DFT results

LaCe$_2$Sn$_3$Bi$_6$ (C2/m)
functional: r2SCAN
volume: 29.2 Å³/atom

Cu$_2$Se (Pn-3m)
functional: r2SCAN
volume: 23.1 Å³/atom
experiment: Cu2Se (F-43m): volume 16.60 Å³/atom (diffraction)

RbZnInCl6 (P312)
functional: PBEsol
volume: 29.0 Å³/atom

VFe2Sn3 (Cmmm)
functional: r2SCAN
volume: 19.2 Å³/atom

Co4Ru5 (I4/mmm)
functional: PET-MAD-S 1.6 (machine-learned potential)
volume: 12.0 Å³/atom

BePbN$_2$ (I-42d)
functional: HSE03
volume: 11.7 Å³/atom

RuCo$_3$Ni$_3$ (R3m), (0001) plane strained biaxially by +0.75%
functional: PET-OMat-S (machine-learned potential)
volume: 11.5 Å³/atom

La$_3$Tl (Pm-3m)
functional: r2SCAN
volume: 32.6 Å³/atom
experiment: volume 33.75 Å³/atom (diffraction)

W2MoCrN4 (P-6)
functional: PET-OMat-S (machine-learned potential)
volume: 9.7 Å³/atom

ordered SnS$_{0.2}$Te$_{0.8}$ (R-3m), at 8 gigapascals
functional: r2SCAN
volume: 26.8 Å³/atom

KHf$_2$Cl$_6$ (P-31m)
functional: PBEsol
volume: 26.8 Å³/atom

RbLiCrO$_4$ (P6$_3$)
functional: PBEsol
volume: 16.3 Å³/atom
experiment: volume 16.92 Å³/atom (diffraction)